First-principles data

Formula & Space group & System & experiment & Functional & Result \\
\hline
orthorhombic AuLiTe & Fddd, No. 70 & uniaxially strained by +1.5% along [010] & - & DFT-PBE & atomic volume 27.0 Å^3/atom \\
tetragonal InTe & I4/mcm, No. 140 & 4 GPa & InTe (tetragonal TlSe-type, I4/mcm) at ambient pressure: band gap = 0.4 eV (77 K, scanning tunnelling spectroscopy) & DFT-HSE06 & computed band gap 0.00 eV \\
hexagonal ordered Ge$_{1.5}$Si$_{1.5}$N$_{4}$ & P$\bar{6}$, No. 174 & (0001) biaxial strain, ε = +1% & - & optB88-vdW & atomic volume 11.8 Å^3/atom \\
W6GaAl & Pm-3 & +1.2% uniaxial strain along [110] & - & DFT-PBEsol & atomic volume 15.3 Å^3/atom \\
trigonal Sn$_{2}$VS$_{5}$Se & P3m1, No. 156 & - & - & HSEsol & computed band gap 0.00 eV \\
trigonal Zn$_{3}$BeS$_{4}$ & P3m1, No. 156 & (11$\bar{2}$0) biaxial strain, ε = +2% & - & PBEsol+D3 & computed band gap 2.20 eV \\
trigonal Zn$_{3}$Mg$_{3}$S$_{5}$Se & P3m1, No. 156 & - & - & HSE06@PBE & computed lowest direct bandgap 2.900 eV \\
BAlAsSb & R3m & - & - & SevenNet-l3i5 (machine-learned potential) & heat of formation 0.04 eV/atom \\